Calculated properties

Formula, Space group, System, experiment, Theory, Remark, Result
TlGaTe2 (100), "I4/mcm, #140", film thickness 4.2 Å, -, HSE06@PBE, -, ionization potential 5.56 eV
Ga4Te2SeS, P3m1, -, -, PET-OMAD-S+D3(BJ) (machine-learned potential), -, energy of formation -0.39 eV per atom
InVO3, "R32, #155", -, -, DFT (PBE), -, lattice constant a 5.364 Å; lattice constant c 14.07 Å
Sn3SeTe2, "P-3m1, #164", "selenium-site phosphorus, sublattice concentration 1/4", -, DFT-LDA, -, computed gap between filled and empty levels 0.000 eV
In2AsP, P3m1, -, -, DFT (PBEsol), -, lattice constant a 4.219 Å; lattice constant c 6.934 Å; density 5.211 g/cm³; mean distance to the nearest neighbour 2.571 Å; mean distance from P to its 4 nearest neighbours 2.565 Å
YGaAlN3, Cm, -, -, WC, -, computed widest gap near the Fermi level 2.344 eV; computed gap between filled and empty levels 2.344 eV
CsLi2Cl3, "Cmcm, #63", "lithium-site cadmium, sublattice concentration 1/8", -, AM05, -, computed widest gap near the Fermi level 2.973 eV; computed gap between filled and empty levels 0.397 eV
α-GeSe, "Pnma, #62", -, "formation enthalpy = -50.3 kJ/mol (298.15 K, fluorine combustion calorimetry)", MACE-MPA-0 (machine-learned potential), doubtful: it includes the strain energy of another functional's geometry, energy of formation -0.23 eV per atom
NaCrSe2 (11-20), "R-3m, #166", film thickness 7.4 Å, -, DFT (PBE), -, ionization potential 4.16 eV
AuCuSn2, P-3m1, -, -, DFT (PBEsol), -, density of states within about 0.2 eV of the Fermi level 0.340 states/eV per atom; mean Fermi velocity 11.04 10⁵ m/s
Al3PAs2, "P3m1, #156", "neutral arsenic vacancy (site 2 of 2), calculated in a cell of 54 atoms", -, revPBE+D3, "doubtful: the moment doesn't fit the electron count, so bands are partly filled on this k-mesh", computed widest gap near the Fermi level 0.740 eV; computed gap between filled and empty levels 0.000 eV
WIrO4, "Cmmm, #65", -, -, DFT (PBEsol), -, lattice constant a 6.540 Å; lattice constant b 6.687 Å; lattice constant c 3.016 Å; density 11.08 g/cm³; mean distance to the nearest neighbour 1.970 Å; shortest distance between two atoms 1.929 Å
Ti5Nb (010), "Cm, #8", film thickness 4.3 Å, -, r2SCAN meta-GGA, -, density of states within about 0.2 eV of the Fermi level 1.479 states/eV per atom
Li7Mg, "P-6m2, #187", "magnesium-site zinc, sublattice concentration 1/6", -, PET-MAD-S 1.6 (machine-learned potential), -, substitution energy -0.19 eV
SnGeO4, "P-421m, #113", "tin-site silver, sublattice concentration 1/4", -, r2SCAN meta-GGA, doubtful, substitution energy 6.71 eV
HfTiN2, "P4/mmm, #123", -, -, DFT (PBE), -, density of states within about 0.4 eV of the Fermi level 0.414 states/eV per atom
IrNi2Au (110), "Pmmm, #47", film thickness 6.5 Å, -, DFT-LDA, -, net moment 0.29 μB per atom
Heusler LiAg2In, -, -, a = 6.57 Å (diffraction), DFT (PBE), -, lattice constant a 6.636 Å
AgLiCl2 (10-10), "R-3m, #166", film thickness 6.4 Å, -, HSE03, -, computed smallest direct gap 2.437 eV
Al3Co, Pm-3m, "(111) surface, 4.3 Å film", -, DFT-LDA, -, surface energy 1.16 J/m²
LaI2, I4/mmm, -, -, LDA (VWN), -, density of states within about 0.2 eV of the Fermi level 0.418 states/eV per atom; mean Fermi velocity 4.190 10⁵ m/s
ZrPtS2Se2, "Pm, #6", "two-dimensional structure, 1-layer", -, DFT-LDA, doubtful, ionization potential 6.04 eV
SiGe, "P-3m1, #164", "neutral silicon-on-germanium antisite, calculated in a cell of 36 atoms", "Si0.5Ge0.5 (alloy, amorphous): optical gap = 1.43 eV (film, hydrogenated a-Si,Ge:H, about 50 at.% Ge, magnetron sputtered, Tauc plot)", HSEsol, -, computed widest gap near the Fermi level 0.825 eV; computed gap between filled and empty levels 0.825 eV
In5As4Sb (100), "I-4m2, #119", film thickness 6.6 Å, -, DFT-LDA, -, electron affinity 4.65 eV
2H-CuInO2 (11-20), -, film thickness 5.0 Å, -, DFT (PBEsol), -, ionization potential 4.62 eV
NiCuSe2S2, P2/m, -, -, MACE-MPA-0 (machine-learned potential), -, energy of formation -0.16 eV per atom
rhombohedral WS2, -, -, "WS2 (hexagonal, P63/mmc): formation enthalpy = -259.4 kJ/mol (298 K)", PET-OMAD-S+D3(BJ) (machine-learned potential), -, energy of formation -1.03 eV per atom
CaGaGeH, P3m1, "Sn substituting for Ga, 1 in 9", -, DFT (PBE), -, lattice constant a 4.202 Å; lattice constant c 4.828 Å; mean distance from the doped site to its nearest neighbour 1.970 Å; change in volume per atom 2.075 %
Ba3HfTi2O9, Pmm2, "neutral Hf-on-Ba antisite (site 2 of 2), 30-atom cell, from the pure elements", -, MACE-MPA-0+D3(BJ) (machine-learned potential), -, defect formation energy 1.63 eV
LaYO3 (11-20), "P-3m1, #164", film thickness 3.8 Å, -, DFT-LDA, -, electron affinity 1.81 eV
rock-salt NaCl (110), -, film thickness 5.9 Å, NaCl (Fm-3m): electron affinity = 0.8 eV (published photoelectric threshold minus luminescence-excitation gap), PBE+D3, -, electron affinity 2.04 eV
wurtzite InN, "P63mc, #186", "indium-site lead, with 5.56% lead", -, DFT (PBE), -, lattice constant a 3.593 Å; lattice constant c 5.818 Å; mean distance from the doped site to its 4 nearest neighbours 2.250 Å; change in volume per atom 1.208 %